Computed values

r²SCAN predicts that Rh5AuBe4 [P4/mmm, tetragonal] has a volume of 11.6 Å³ per atom.

r2SCAN+D4 gives ordered ZnTe0.75Se0.25 [P-43m, cubic] a volume of 26.7 Å³ per atom.

r²SCAN gives hexagonal NbSi2 a volume of 14.6 Å³ per atom. When NbSi2 (P6222) is measured, the volume is 14.60 Å³/atom (diffraction).

BEEF-vdW predicts that LaScPt [I4/mmm, tetragonal] has a volume of 25.3 Å³ per atom.

r²SCAN predicts that Ta2VB6 [P6/mmm, hexagonal] has a volume of 8.8 Å³ per atom.

GGA-PBEsol gives La2Co2AlGe [P4mm, tetragonal] a volume of 20.2 Å³ per atom.

r2SCANh predicts that K2NiF4-type Rb2ZnF4 [I4/mmm, tetragonal] has a volume of 16.6 Å³ per atom.

r²SCAN gives Pt15Ag4Ge5 [P-1] a volume of 15.7 Å³ per atom.

r²SCAN gives LiAlO2 [I4_1/amd, tetragonal] a volume of 7.8 Å³ per atom. In experiments on LiAlO2 (P41212), the volume is 10.43 Å³/atom (345 K, diffraction).

r2SCAN+rVV10 predicts that Ta7Mo2Bi [P4/nmm, tetragonal] has a volume of 18.6 Å³ per atom.

r2SCAN+rVV10 predicts that wurtzite CuH has a volume of 7.8 Å³ per atom. Experimentally, CuH (P63mc) has a volume of 8.36 Å³/atom (diffraction).

r²SCAN predicts that Ba3PH3 [R-3c, rhombohedral] has a volume of 26.2 Å³ per atom.

r²SCAN gives La2O2(CN2) [C2/m] a volume of 15.1 Å³ per atom.

r²SCAN gives BaCuTeF [P4/nmm, tetragonal] a volume of 23.0 Å³ per atom.

r²SCAN gives K2ZnP2O6 [P-42_1m, tetragonal] a volume of 14.9 Å³ per atom.

rev-vdW-DF2 gives Pb7CuI16 [C2/m, monoclinic] a volume of 41.2 Å³ per atom.

r²SCAN gives Y6MoO12 [R-3, rhombohedral] a volume of 13.5 Å³ per atom.

HSE06+D3 predicts that PbAs2O6 [P-31m, trigonal] has a volume of 12.4 Å³ per atom.

r²SCAN gives HeV10Si5 [I422, tetragonal] (spin polarisation off) a volume of 12.8 Å³ per atom.

r2SCAN+rVV10 predicts that RhPdAs [Pnma, orthorhombic] has a volume of 14.9 Å³ per atom.

r2SCAN+rVV10 gives BaThPt2 [Pmmn, orthorhombic] a volume of 26.7 Å³ per atom.

r²SCAN gives BaRuGe3 [I4mm, tetragonal] a volume of 21.4 Å³ per atom.

r2SCAN+rVV10 predicts that Cd4SiSe6 [Cc, monoclinic] has a volume of 26.0 Å³ per atom. In experiments on Cd4SiSe6 (Cc), the volume is 25.83 Å³/atom (diffraction).

r2SCAN+rVV10 predicts that TlSrF5 [C2/c, monoclinic] has a volume of 13.2 Å³ per atom.